First-principles data

Y2Ni4GeSb3 [P-4m2], As substituting for Sb (4-fold site), 1 in 12 / PBEsol / density of states within about 0.4 eV of the Fermi energy: 0.474 states/eV per atom
rhombohedral Mg$_3$MoO$_6$ [No. 146], gold dopant on a magnesium site (AuMg) (site 2 of 3), x_Au = 4.76% / r2SCAN / total magnetic moment per cell: 1 μ_B / largest local spin magnetic moment μ$_{spin}$: 0.446 μ_B
β-osmium tetraphosphide [No. 2] / r2SCAN / lattice constant a: 4.735 Å / cell parameter along the b axis: 7.175 Å / c-axis lattice parameter: 7.568 Å
tetragonal B$_2$Mn$_2$Y [No. 139] / rVV10 / net spin moment: 0.3 μB/atom
orthorhombic YInO$_3$ (yttrium indium oxide) [No. 62], gallium dopant on an indium site (GaIn), x_Ga = 12.5% / HSE06 / computed widest DOS gap near the Fermi level E$_F$: 4.383 eV / computed HOMO-LUMO gap: 4.383 eV [experiment: undoped YInO3 (P63cm): band gap = 3.8 eV (powder, diffuse reflectance edge)]
hexagonal CoCuRu$_2$ [No. 187], (11$\bar{2}$0) face, slab thickness = 5.2 Å / PBEsol / net spin moment: 0.5 μB/atom
hexagonal Al$_2$PZr$_6$ [No. 189], neutral zirconium interstitial (Zr$_{\mathrm{i}}$), 27-atom supercell, referenced to the pure elements / PBEsol / formation energy: 2.3 eV
Cu$_2$LiP$_2$Y, film with its surfaces parallel to the (10$\bar{1}$0) planes, approximately 14 Å thick, with Au on the outermost Cu sites / HSE06 / density of states within about 0.2 eV of the Fermi energy: 0.070 states/eV per atom
Cs2PtHgBr6 [I4/mmm], neutral Br vacancy (next to 1 Hg), 30-atom cell / r2SCAN / mean radial shift ⟨Δr⟩ of the defect's first neighbours (negative if inward): -0.011 Å / greatest distance moved by any host atom: 0.275 Å
triclinic As$_3$Ir$_4$SbTe$_4$ [No. 1] / LDA (remark: doubtful: it includes the strain energy of another functional's geometry) / formation energy: -0.3 eV atom⁻¹
BaSr3Cu4O6 [P1] / r2SCAN / energy relative to the composition-weighted average of Ba$_2$Cu$_2$O$_3$ and Sr$_2$Cu$_2$O$_3$ in their C2/m forms: 5.034 meV per atom
Au2Cu8Ge [C2/m], (100) surface, 12.6 Å film / MACE-MPA-0 (machine-learned potential) / surface formation energy: 0.9 J/m^2